Simulation summary

compound  symmetry  system  theory  remark  result  lab value
CaIr2Si2  I4/mmm  (001) surface  r2SCAN  -  surface energy 1.34 J/m2  -
CaMg2Cl6  R-3, #148  -  r²SCAN+rVV10  -  net moment 0.00 μB/atom  -
Ba2SiSe4  P21/m  -  r2SCAN  -  net moment 0.00 μB/atom  -
SrPdO2  P4/mmm, #123  -  r2SCAN  -  volume 14.1 Å³/atom  -
BPSe2S2  P-4, #81  -  r²SCAN+rVV10  -  bulk modulus 40 GPa  -
DyCoRu2B2  Cmmm, #65  -  r2SCAN  4f levels left out  computed band gap 0.00 eV  -
Si: silicon with 2 O and 1 Si added, structure 73e08c  -  -  Ours   (PBEsol)  -  energy from the start -0.14 eV  -
Pb5Zn2F14  P-1, #2  -  r2SCAN  -  energy above competing phases 30 meV/atom  -
magnesium-doped CuGaO2 containing 25 mol% CuScO2, with a dopant concentration of 10^20.1 cm⁻³, after growth in 10^−2 bar of hydrogen at 1000 °C, copper share 1 and anion share 0.55 followed by annealing at 775 °C  -  -  Ours   (r²SCAN)  hydrogen from H2 or its compound with the anion, whichever gives it the lower chemical potential; a lower limit  log10 of the solubility per cm³ 21.50  -
BaPd3Ga2  P6/mmm, #191  -  r2SCAN  -  net moment 0.00 μB/atom  -
Rh6Ir3Au  P4/mmm, #123  -  r2SCAN  -  volume 14.2 Å³/atom  -
GaSb, doped with 10^18.1 cm⁻³ Ge, grown at 520 °C with anion share 0  -  -  Ours   (r²SCAN)  -  log10 of the holes per cm³ 19.59; acceptor level 0.0103 eV; supersaturation -0.772 eV  -
Li3AgCl4  Cm  -  r2SCAN  -  net moment 0.00 μB/atom  -
Al3Sc containing 3% hafnium in place of scandium  -  -  VASP (PBEsol), unrelaxed  -  antiphase boundary energy on the glide plane 713 mJ/m²; antiphase boundary energy on the cross-slip plane 556 mJ/m²; change of the lattice constant by the solute -0.0880 %  -
ilmenite-type MgSnO3  -  -  r²SCAN+rVV10  -  volume 11.2 Å³/atom  -
CuZnS2(11-23) surface  R3m, #160  -  r2SCAN  -  surface energy 0.59 J/m2  -
PbGe(BO3)2  R-3, #148  -  PBEsol  -  density 5.99 g/cm³  -
contact with 1 atomic layers of ZnSe sandwiched between Rh and GaP(110)  -  -  Ours   (LDA)  -  electron barrier 1.79 eV; log10 of the density of mid-gap states 13.93 per eV and cm²; work of separation 1.55 J/m²  -
La5Si3N9  Cmce, #64  -  r2SCAN  -  energy of formation -1.59 eV/atom  -
MoSI  F-43m, #216  -  HSE06+D3  -  computed least direct gap 2.08 eV; density 6.47 g/cm³; energy above competing phases -42 meV/atom  -
−2% strained Si(111) with a mixed 2:1 CH3/Br termination  -  -  PBEsol  -  grafting energy -0.0334 eV per site  -
Cu6Ga4S9  P1, #1  NSP calculation  r2SCAN  -  density 4.56 g/cm³; cohesive energy 3.82 eV/atom  -
YOF  P-3m1, #164  -  r²SCAN+rVV10  -  computed band gap 5.42 eV  YOF (R-3m): band gap 7.2 eV (powder)
crystal of Ga2O3 with magnesium doping of 10^15.6 per cm³, thermally annealed at 700 °C following 1000 °C growth at anion share 1 under hydrogen at 10^0 bar  -  -  Ours   (r²SCAN)  hydrogen from H2 or its compound with the anion, whichever gives it the lower chemical potential  acceptor level 0.385 eV  -